Computed values

Measurements on BaCN2 (R-3c) find a = 15.282, c = 7.013 Å (rhombohedral, powder, hexagonal setting, diffraction). hybrid DFT (HSE06) predicts that BaCN2 in R-3c has a lattice constant a of 15.07 Å and a lattice constant c of 7.431 Å.
DFT (r2SCAN) gives Zn8SSe7 in Cm a lattice constant a of 13.06 Å, a lattice constant b of 7.950 Å and a lattice constant c of 6.885 Å.
DFT (r2SCAN) gives TiRh3In2 in P4/mmm, no. 123 a lattice constant a of 3.087 Å, a lattice constant c of 10.05 Å, a density of 10.17 g/cm³, a mean distance to the nearest neighbour of 2.705 Å and a mean distance from Ti to its 8 nearest neighbours of 2.629 Å.
DFT (r2SCAN) gives Ti2Te3 in C2/m, no. 12 a lattice constant a of 14.46 Å, a lattice constant b of 3.954 Å, a lattice constant c of 10.47 Å, a density of 6.245 g/cm³, a mean distance to the nearest neighbour of 2.749 Å and a β of the conventional cell of 121.8 °.
DFT (r2SCAN) gives La8SiSb5 in I-4 a lattice constant a of 9.637 Å and a lattice constant c of 9.711 Å.
DFT (r2SCAN) predicts that ordered Hf0.5Zr0.5TiAs in I4mm, no. 107 has a lattice constant a of 3.763 Å, a lattice constant c of 14.81 Å, a density of 8.164 g/cm³, a mean distance to the nearest neighbour of 2.703 Å and a shortest distance between two atoms of 2.661 Å.
DFT (r2SCAN) predicts that Sr2PdCuAs2 in Amm2, no. 38 has a lattice constant a of 8.818 Å, a lattice constant b of 4.262 Å, a lattice constant c of 7.388 Å, a density of 5.920 g/cm³, a mean distance to the nearest neighbour of 2.740 Å and a mean distance from Cu to its 3 nearest neighbours of 2.462 Å.
DFT (r2SCAN) gives Sc3Cu2Al in P4/mmm, no. 123 a lattice constant a of 3.261 Å and a lattice constant c of 10.04 Å.
DFT (r2SCAN) gives a Na-on-Ba substitution (Na(Ba)) (site 2 of 2) in nine-layer rhombohedral barium ruthenate (1 in 6) a lattice constant a of 5.732 Å, a lattice constant c of 21.50 Å, a mean distance from the doped site to its 12 nearest neighbours of 2.927 Å and a change in volume per atom of -0.954 %.
DFT (r2SCAN) predicts that P substituting for Se (3-fold site) in TlHfSe2Cl in P21/m (1 in 16) has a lattice constant a of 8.649 Å, a lattice constant b of 3.850 Å, a lattice constant c of 8.961 Å, a mean distance from the doped site to its 3 nearest neighbours of 2.596 Å and a change in volume per atom of -0.918 %.
DFT (r2SCAN) gives a Co-on-Zn substitution (Co(Zn)) (site 1 of 2) in monoclinic zinc diarsenide (1 in 8) a lattice constant a of 9.242 Å, a lattice constant b of 7.679 Å, a lattice constant c of 7.987 Å, a mean distance from the doped site to its 4 nearest neighbours of 2.381 Å and a change in volume per atom of -0.869 %.
DFT (r2SCAN) predicts that Zr substituting for Sc in LaScTiIr2 in I-4m2 (1 in 5) has a lattice constant a of 4.321 Å, a lattice constant c of 11.30 Å, a mean distance from the doped site to its 4 nearest neighbours of 2.607 Å and a change in volume per atom of 0.537 %.
DFT (r2SCAN) gives a Ru-on-Mo substitution (Ru(Mo)) in MoP2 (molybdenum diphosphide) in Cmc21, no. 36 (1 in 12) a lattice constant a of 3.154 Å, a lattice constant b of 11.18 Å, a lattice constant c of 5.003 Å, a mean distance from the doped site to its 7 nearest neighbours of 2.493 Å and a change in volume per atom of -0.386 %.
DFT (r2SCAN) gives a Cd-on-Ag substitution (Cd(Ag)) (3-fold site) in Ca2RuAg3O6 in C2/m, no. 12 (1 in 9) (remark: not the ground state) a lattice constant a of 5.742 Å, a lattice constant b of 10.00 Å, a lattice constant c of 6.539 Å, a mean distance from the doped site to its 2 nearest neighbours of 2.042 Å and a change in volume per atom of 0.115 %.
r²SCAN+D3(BJ) predicts that a Bi-on-Se substitution (Bi(Se)) (site 4 of 5) in ordered HfS0.5Se1.25Te0.25 in Pm, no. 6 (1 in 20) has a lattice constant a of 6.481 Å, a lattice constant b of 3.736 Å, a lattice constant c of 12.68 Å, a mean distance from the doped site to its 3 nearest neighbours of 3.020 Å and a change in volume per atom of 0.339 %.
rev-vdW-DF2 gives Sr substituting for In in β-InSe in P63/mmc (1 in 16) a lattice constant a of 4.094 Å, a lattice constant c of 16.98 Å, a mean distance from the doped site to its 4 nearest neighbours of 3.001 Å and a change in volume per atom of 1.989 %.
DFT-PBEsol predicts that InSnSe3 in P-1, no. 2 has a lattice constant a of 6.037 Å, a lattice constant b of 6.934 Å, a lattice constant c of 7.602 Å, a density of 5.695 g/cm³, a mean distance to the nearest neighbour of 2.690 Å and a shortest distance between two atoms of 2.681 Å.
hybrid DFT (HSE06) predicts that As substituting for N (7-fold site) in Li4Ca2MgSi2N6 in C2/m (16.7% As) has a lattice constant a of 6.117 Å, a lattice constant b of 10.55 Å, a lattice constant c of 5.981 Å, a mean distance from the doped site to its nearest neighbour of 2.347 Å and a change in volume per atom of 20.53 %.
DFT (r2SCAN) predicts that a Ga-on-Zn substitution (Ga(Zn)) (site 6 of 6) in ZnO (zinc oxide) in P3m1, no. 156 (1 in 18) has a lattice constant a of 3.236 Å, a lattice constant c of 15.73 Å, a mean distance from the doped site to its 4 nearest neighbours of 1.879 Å and a change in volume per atom of 0.679 %.
DFT (r2SCAN) gives V7Ru in I4/mmm, no. 139 a lattice constant a of 4.207 Å, a lattice constant c of 11.90 Å, a density of 7.216 g/cm³, a mean distance to the nearest neighbour of 2.551 Å and a shortest distance between two atoms of 2.542 Å.
DFT (r2SCAN) predicts that Ba substituting for Rb (next to 3 Bi and 6 K) in Rb2K4SbBi in P-6m2 (1 in 6) has a lattice constant a of 6.285 Å, a lattice constant c of 10.93 Å, a mean distance from the doped site to its 9 nearest neighbours of 3.929 Å and a change in volume per atom of 0.143 %.
DFT (r2SCAN) gives La2CoSi in R3m, no. 160 a lattice constant a of 4.091 Å, a lattice constant c of 23.31 Å, a density of 5.380 g/cm³, a mean distance to the nearest neighbour of 2.683 Å and a shortest distance between two atoms of 2.362 Å.
DFT (r2SCAN) predicts that ordered PbSe0.5Te0.5 in C2/m, no. 12 has a lattice constant a of 7.771 Å, a lattice constant b of 13.53 Å and a lattice constant c of 7.783 Å.
r²SCAN+D3(BJ) predicts that an As-on-Se substitution (As(Se)) (site 2 of 3) in ordered HfS0.75Se0.75Te0.5 in Cm, no. 8 (1 in 6) has a lattice constant a of 26.14 Å, a lattice constant b of 3.727 Å, a lattice constant c of 6.483 Å, a mean distance from the doped site to its 3 nearest neighbours of 2.619 Å and a change in volume per atom of -0.678 %.
DFT (r2SCAN) gives a La-on-Sr substitution (La(Sr)) in SrAg2Si2 in I4/mmm, no. 139 (1 in 5) a lattice constant a of 4.368 Å, a lattice constant c of 10.54 Å, a mean distance from the doped site to its 16 nearest neighbours of 3.354 Å and a change in volume per atom of -0.465 %.
Measurements on Sb2SeTe2 (R-3m) find a = 4.188, c = 29.937 Å (302 K, diffraction). r²SCAN+rVV10 predicts that tetradymite-type Sb2SeTe2 has a lattice constant a of 4.204 Å and a lattice constant c of 30.57 Å.
r²SCAN+D3(BJ) predicts that ScTaO4 (scandium tantalate) in P2/m, no. 10 has a lattice constant a of 4.592 Å, a lattice constant b of 3.124 Å and a lattice constant c of 5.476 Å.
DFT (r2SCAN) gives Bi substituting for Fe in Cs3FeBr5 in I4/mcm (1 in 4) a lattice constant a of 9.628 Å, a lattice constant c of 16.24 Å, a mean distance from the doped site to its 4 nearest neighbours of 2.853 Å and a change in volume per atom of 5.364 %.
DFT (r2SCAN) gives a Sn-on-Al substitution (Sn(Al)) (next to 3 Mg and 6 Y) in MgYAl in P31m, no. 157 (1 in 9) a lattice constant a of 7.384 Å, a lattice constant c of 4.552 Å, a mean distance from the doped site to its 9 nearest neighbours of 3.105 Å and a change in volume per atom of 0.649 %.
DFT (r2SCAN) predicts that a Ni-on-Au substitution (Ni(Au)) (next to 10 Ag and 2 Au) in Au3Ag7 in P-1, no. 2 (1 in 9) has a lattice constant a of 4.106 Å, a lattice constant b of 5.767 Å, a lattice constant c of 7.630 Å, a mean distance from the doped site to its 12 nearest neighbours of 2.839 Å and a change in volume per atom of -1.344 %.
DFT (r2SCAN) gives a Cr-on-Mg substitution (Cr(Mg)) in cubic magnesium silicide (1 in 32) a lattice constant a of 6.325 Å, a mean distance from the doped site to its 4 nearest neighbours of 2.690 Å and a change in volume per atom of -0.612 %.
DFT (r2SCAN) predicts that Hf3Rh2NiGa3 in P-62m has a lattice constant a of 7.136 Å, a lattice constant c of 3.291 Å, a density of 11.54 g/cm³, a mean distance to the nearest neighbour of 2.610 Å and a shortest distance between two atoms of 2.474 Å.